1. CuO₂Tl (P6₃/mmc, No. 194), -1.5% biaxial strain in the (0001) plane: r²SCAN strain normal to the (0001) plane 1.056 %
2. Ge₃Se₃SnTe (Pm, No. 6), +2.25% shear strain between [010] and [100]: r²SCAN+rVV10 hole mass (harmonic mean over directions) 0.384 m_e, energy relative to the unstrained cell 1.484 meV/atom, shear stress 0.810 GPa
3. V3Ti2Se7Te3 (P3m1), on the lattice of Hf3Ti2Se7Te3: r²SCAN+rVV10 density of states within about 0.4 eV of the Fermi level 0.589 states/eV per atom, spin polarisation near the Fermi level 57.02 %, largest spin moment on one atom 1.629 μB
4. BiSSn (C2/m, No. 12): rev-vdW-DF2 density of states within about 0.2 eV of the Fermi level 0.243 states/eV per atom
5. CuF₈Fe₂Sr (Cmmm, No. 65): r²SCAN net magnetic moment 0.8 μB/atom
6. SnPb2Si13 (P-42m), +2.4% biaxial strain in the (001) plane, other dimensions held: HSE06 theoretical smallest direct gap 0.463 eV
7. Br₆Cd₂Sr (C2/m, No. 12): r²SCAN theoretical smallest direct gap 3.269 eV
8. C14H12N2S4 (P-1): HSE06+D3(BJ) theoretical band gap 1.6 eV
9. CdO₅Zn₄ (I4/mmm, No. 139), +1% biaxial strain in the (001) plane: r²SCAN volume 11 Å³/atom
10. BiI₆KMg (P312, No. 149), +1.5% biaxial strain in the (0001) plane, other dimensions held: r²SCAN (remark: doubtful) mean electron effective mass 1.20 m_e
11. Hf2GeSiO8 (I-4), +1.5% biaxial strain in the (001) plane: PBEsol volume 10 Å³/atom
12. SrCrO2 (P4/mmm): PBEsol (remark: not the ground state) density of states within about 0.2 eV of the Fermi level 0.734 states/eV per atom, mean Fermi velocity 2.219 10⁵ m/s, spin polarisation near the Fermi level 71.94 %, shear modulus (Hill average) 67.33 GPa, Young's modulus (Hill average) 170.1 GPa, elastic constant C11 235.4 GPa
13. C₆H₁₂S₂ (P1̄, No. 2): LDA theoretical smallest direct gap 2.227 eV
14. Ca₃OSi (Imma, No. 74), +2% uniaxial strain along [100]: evGW@r²SCAN theoretical band gap 0.9 eV; vs measured: unstrained Ca3OSi (Imma): band gap 0.87 eV (powder, diffuse reflectance)
15. AlFe₂GaMn₄ (Pmmm, No. 47): r²SCAN (remark: doubtful: it includes the strain energy of another functional's geometry) formation energy 0.0 eV/atom
16. Cd₅SSeTe₃ (Cm, No. 8), +3% biaxial strain in the (001) plane: PET-OMat-S (machine-learned potential) energy relative to the unstrained cell 7.308 meV/atom, mean in-plane stress, positive in tension 1.199 GPa
17. CoFeSi (P3m1, No. 156), +2% biaxial strain in the (11-20) plane: PBEsol density of states within about 0.2 eV of the Fermi level 0.651 states/eV per atom, spin polarisation near the Fermi level -16.05 %, largest spin moment on one atom 2.638 μB, mean in-plane stress, positive in tension 7.550 GPa
18. SrRhO6I (P312): TPSS theoretical smallest direct gap 2.265 eV
19. Ba₂IrS₆Sr (Fm3̄m, No. 225): PBEsol (remark: doubtful: a missing or small moment may come from starting with too little spin, or none) density of states within about 0.2 eV of the Fermi level 1.295 states/eV per atom
20. MoTe₂ (molybdenum(IV) telluride) (P2₁/m, No. 11), at 0.5 GPa: LDA density of states within about 0.4 eV of the Fermi level 0.388 states/eV per atom
21. Zn₂SiO₄ (zinc orthosilicate) (I4/mmm, No. 139): PBEsol (remark: without LO-TO splitting) highest zone-center phonon frequency 862 cm-1
22. C₅FeO₅ (C2/c, No. 15), +2.4% biaxial strain in the (100) plane: r²SCAN+rVV10 (remark: doubtful) hole mass (harmonic mean over directions) 6.455 m_e
23. IrLiO₆Si₂ (R3, No. 146): SOGGA mean electron effective mass 0.70 m_e
24. MgCd4STe4 (I-4m2): PBEsol formation energy -0.5 eV/atom